Simulation summary

Formula; Space group; Theory; Atomic volume [Å³ per atom]; expt.
Sr2AgZn4Ga3; P-4m2; DFT-r2SCAN; 20.5; -
CsSnBrCl2; I4/mcm; r2SCAN+rVV10; 34.5; -
RhIrZnGe; F-43m; DFT-r2SCAN; 13.6; -
Mg4Ir2GeSi; P-6m2; DFT-r2SCAN; 16.9; -
CaIr4B4; P42/n; DFT-r2SCAN; 12.7; -
C4H3N3O; Pna21; r2SCAN+rVV10; 9.8; volume = 10.19 Å³/atom (120 K, diffraction)
Zr3IrPd2; Cmmm; DFT-r2SCAN; 18.4; -
La4Pd3Au; Pmm2; DFT-r2SCAN; 26.2; -
La8AgZn2; C2/m; DFT-r2SCAN; 31.5; -
Sc4SnSbN; Cmcm; DFT-r2SCAN; 20.3; -
MgTiIn2; P4/mmm; DFT-r2SCAN; 20.3; -
Ba2MgF6; P21/c; DFT-r2SCAN; 17.0; -
Sc3BC3; P4/mmm; DFT-r2SCAN; 12.3; -
Hf3CuAu2Al3; P-62m; DFT-r2SCAN; 17.5; -
SrCa2MoO6; P21/c; DFT-r2SCAN; 13.6; -
SrZnOTe; P212121; DFT-r2SCAN; 23.1; -
ordered Ba0.25Sr0.5Ca0.25Te; P2/m; r2SCAN+rVV10; 37.4; -
C13H10Br2N2O; P21212; r2SCAN+rVV10; 11.1; -
Ta6TeSe2; C2/m; r2SCAN+rVV10; 20.1; -
Cr5Te8; P-3m1; r2SCAN+rVV10; 25.3; -
Li2MgTl; Fm-3m; DFT-r2SCAN; 18.8; volume = 19.68 Å³/atom (diffraction)
Pd8Pt2Sn; C2/m; DFT-r2SCAN; 15.3; -
Y; Fmm2; DFT-r2SCAN; 33.5; Y (P63/mmc): volume = 33.18 Å³/atom (diffraction)
SrPt5P2; Immm; DFT-r2SCAN; 17.1; -